{"formula": "AgCuTl2S4", "sg": "I-42m", "xc": "SevenNet-l3i5 (machine-learned potential)", "average volume per atom [Å³ per atom]": 24.7}
{"formula": "Hf2N2S", "sg": "Immm", "xc": "MACE-MPA-0+D3(BJ) (machine-learned potential)", "average volume per atom [Å³ per atom]": 16.4}
{"formula": "MgHfIrRh", "sg": "F-43m", "xc": "BEEF-vdW", "average volume per atom [Å³ per atom]": 16.4}
{"formula": "half-Heusler ScAuSn", "sg": "F-43m", "expt.": "volume 22.04 Å³/atom (diffraction)", "xc": "PBEsol", "average volume per atom [Å³ per atom]": 22.1}
{"formula": "rhombohedral Hf3Ge3N8", "sg": "R-3m", "case": "(11-20)-plane biaxial strain: -1.5%", "xc": "OFR2", "average volume per atom [Å³ per atom]": 11.5}
{"formula": "rhombohedral Ba2InRh3O8", "sg": "R3m", "xc": "PBEsol", "average volume per atom [Å³ per atom]": 14.9}
{"formula": "monoclinic ordered In0.25Ga0.75As", "sg": "Pm", "xc": "PBEsol", "average volume per atom [Å³ per atom]": 24.0}
{"formula": "CdB2C2", "sg": "Pnnm", "xc": "SOGGA", "average volume per atom [Å³ per atom]": 10.6}
{"formula": "orthorhombic Ge", "sg": "Cmcm", "expt.": "Ge (Fd-3m): volume 22.64 Å³/atom (298 K, diffraction)", "xc": "HSE06", "average volume per atom [Å³ per atom]": 24.8}
{"formula": "IrPTe", "sg": "P213", "xc": "PET-OMAD-S (machine-learned potential)", "average volume per atom [Å³ per atom]": 18.3}
{"formula": "eta-Mn3N2", "sg": "I4/mmm", "case": "(001)-plane biaxial strain: +3%", "xc": "r²SCAN+rVV10", "average volume per atom [Å³ per atom]": 11.0}
{"formula": "tetragonal CuMnAs", "sg": "P4/nmm", "case": "(001)-plane biaxial strain: -3%", "xc": "PBEsol", "remark": "not the ground state", "average volume per atom [Å³ per atom]": 12.8}